Simulation summary

At the r2SCAN meta-GGA level, MgCN2 (magnesium cyanamide) (R-3m) shows a density of 2.46 g/cm³, an energy above competing phases of -317 meV/atom and a cohesive energy of 5.48 eV/atom.

Measurements on Cu2MgSnSe4 (tetragonal, I-42m) find a density of 5.188 g/cm³ (directly measured density). At the r2SCAN meta-GGA level, Cu2MgSnSe4 (I-4) shows a density of 5.07 g/cm³, an energy above competing phases of 21 meV/atom and a cohesive energy of 3.47 eV/atom.

According to HSE06 hybrid DFT, a neutral vacancy on the O sublattice in ilmenite-type calcium stannate has a change of the net moment by a vacancy of 0.00 μB.

When HfO2 (monoclinic, P21/c) is measured, the smallest direct gap is 5.61 eV (powder, 300 K, diffuse reflectance). At the HSE06 hybrid DFT level, tetragonal hafnia shows a calculated least direct gap of 6.43 eV.

According to r2SCAN meta-GGA, SmPd3Te4 (Pm-3n) (remark: 4f moments left out) has a net magnetic moment of 0.00 μB per atom.

At the r2SCAN+rVV10 level, the (11-20) surface of Pt2Al3 (P-3m1) shows a work function of 4.94 eV.

At the HSE06 hybrid DFT level, Cs3NbCl8 (P6_3mc) shows a calculated least direct gap of 1.91 eV and a calculated band gap with spin-orbit coupling of 1.87 eV.

According to r2SCAN meta-GGA, a (0 0 1) slab of ordered NiGe0.5Si0.5 (P2_1/m) (NM calculation) has a work function of 4.53 eV.

According to r2SCAN+U+rVV10, NaGdTiO4 (Pbcm) has a density of 5.53 g/cm³ and an energy above competing phases of 12 meV/atom.

According to HSE06 hybrid DFT, RbNa2Ag3P2 (R-3m) has a calculated least direct gap of 1.15 eV.

When FeAs2 (Pnnm) is measured, the formation enthalpy is -86 kJ/mol (powder, high-temperature calorimetry by Stolyarova). At the r2SCANh level, FeAs2 (Pnnm) shows a formation energy of -0.02 eV per atom.

At the r2SCAN+rVV10 level, LaB6 (Pm-3m) shows a net magnetic moment of 0.00 μB per atom.

At the derived from a search for surface states (r2SCAN) level, Hg2BeTe3 (Cc) (remark: may differ on a face or cut of like energy) shows a share of the crystal's semilocal gap that the face keeps of 100 %.

According to DD-r2SCANH with spin-orbit coupling, BaCa2O3 (P-3m1) has a calculated band gap of 4.98 eV.

According to r2SCAN+rVV10, a (1 0 2) slab of LaCdAsO (P4/nmm) has an ionization potential of 3.72 eV.

At the r2SCAN meta-GGA level, AlGeO2 (R-3m) shows a density of 5.04 g/cm³, an energy above competing phases of 173 meV/atom, a cohesive energy of 5.53 eV/atom and a states at Fermi level of 0.09 per eV per atom.

At the r2SCAN meta-GGA level, Sc3Ag4Al4 (Immm) shows a bulk modulus of 93 GPa.

When Mg2Si (Fm-3m) is measured, the smallest direct gap is 2.1 eV (fluorite, Γ15 to Γ1 transition, from optical spectra). According to QSGW, Mg2Si (magnesium silicide) (Fm-3m) has a least direct gap by QSGW of 2.64 eV.

According to r2SCAN meta-GGA, Nd5Pd2Bi (I4/mcm) has a volume of 28.7 Å³ per atom.

According to r2SCAN meta-GGA, ScMoN2 (C2/m) has a net magnetic moment of 0.00 μB per atom.

At the the study of a defect (r2SCAN+rVV10, against HSE06's band edges, with one trapped carrier's self-interaction removed) level, Tc on W's site in 2H-WS2 (P63/mmc) shows a defect's formation energy in mid-gap, under the growth that favours it of 0.81 eV.

At the r2SCAN meta-GGA level, a (10-14) slab of HfTaC2 (R-3m) (slab: large) shows an adsorption energy of CO by r2SCAN of -0.802 eV.

According to r2SCAN meta-GGA, Sc2Ni6Si (C2/m) has a formation energy of -0.54 eV per atom.

At the RPA on RPBE's orbitals, for r2SCAN's lowest face level, TaAu (P4/mmm) shows a surface energy by the RPA of 2.16 J/m².